DFT results

| Compound | Symmetry | System | Theory | Remark | top zone-centre optical mode [1/cm] | experimental value |
|---|---|---|---|---|---|---|
| ε1-Cu3Ge | Pmmn | +1% biaxial strain in the (010) plane | DFT-PBEsol | without LO-TO splitting | 235 | - |
| rhombohedral GaAl6P4As3 | R3m | - | PET-OMat-S (machine-learned potential) | without LO-TO splitting | 451 | - |
| orthorhombic Sc2HfS4 | Cmmm | - | vdW-DF2 | without LO-TO splitting | 313 | - |
| CdAs2 | I4122 | -0.75% uniaxial strain along [110] | DFT (LDA) | without LO-TO splitting | 258 | - |
| rhombohedral NaMoCl6 | R-3 | +1% uniaxial strain along [0001] | DFT (r2SCAN) | without LO-TO splitting | 360 | - |
| monoclinic KVBr6 | C2/m | - | PET-OMat-S (machine-learned potential) | without LO-TO splitting | 237 | - |
| Nb2TaMo | Pmmm | on the lattice of Nb2WMo | DFT (LDA) | without LO-TO splitting | 257 | - |
| tetragonal Ta2Ni4Al3Ga3 | I4/mmm | on the lattice of V2Ni4Al3Ga3 | MACE-MPA-0 (machine-learned potential) | without LO-TO splitting | 345 | - |
| rhombohedral F | R-3m | at 3 GPa | PBEsol+D3 | without LO-TO splitting | 999 | - |
| CaPdAlSi2 | I-4m2 | +3.6% biaxial strain in the (100) plane, other dimensions held | DFT-PBEsol | without LO-TO splitting | 372 | - |
| orthorhombic Nb4Ni | Fmmm | - | DFT (r2SCAN) | without LO-TO splitting | 242 | - |
| rhombohedral Ba2LaNbO6 | R-3 | -0.8% biaxial strain in the (0001) plane | DFT (r2SCAN) | without LO-TO splitting | 775 | - |
| orthorhombic Pb2MgSSe2 | Imm2 | - | DFT (r2SCAN) | without LO-TO splitting | 217 | - |
| tetragonal ZrTiAs | I4/mmm | - | DFT (r2SCAN) | without LO-TO splitting | 351 | - |
| InSn | P4/mmm | at 2 GPa | DFT (r2SCAN) | without LO-TO splitting | 95 | - |
| hexagonal Nb4Se3S | P-6m2 | at 10 GPa | DFT-PBEsol | without LO-TO splitting | 401 | - |
| Al4SiC4 | P63mc | +1% uniaxial strain along [1-100] | hybrid DFT (HSE06) | without LO-TO splitting | 929 | - |
| trigonal Cd2Mg2SeTe3 | P3m1 | +1.5% shear strain between [1-100] and [11-20] | DFT-PBEsol | without LO-TO splitting | 269 | - |
| monoclinic Sr2ZnCd3Pb2Si2 | C2 | - | DFT (r2SCAN) | without LO-TO splitting | 250 | - |
| 1T-PdSe2 | P-3m1 | - | r2SCAN+D3(BJ) | without LO-TO splitting | 232 | PdSe2 (orthorhombic puckered pentagonal layered, Pbca): highest zone-centre phonon = 271.5 cm⁻¹ (300 K, Raman) |
| trigonal CaScAu2Ga2 | P-3m1 | on the lattice of SrScAu2Ga2 | DFT (r2SCAN) | without LO-TO splitting | 209 | - |
| cubic Cu4InSn | F-43m | - | DFT-PBEsol | without LO-TO splitting | 285 | - |
| zinc-blende InN | - | +1.2% biaxial strain in the (001) plane | DFT (r2SCAN) | without LO-TO splitting | 456 | InN (F-43m): highest zone-centre phonon = 457 cm⁻¹ (film, Raman scattering) |
| monoclinic Ag2BiAsO6 | C2 | +2.4% uniaxial strain along [100] | PET-OMat-S (machine-learned potential) | without LO-TO splitting | 589 | - |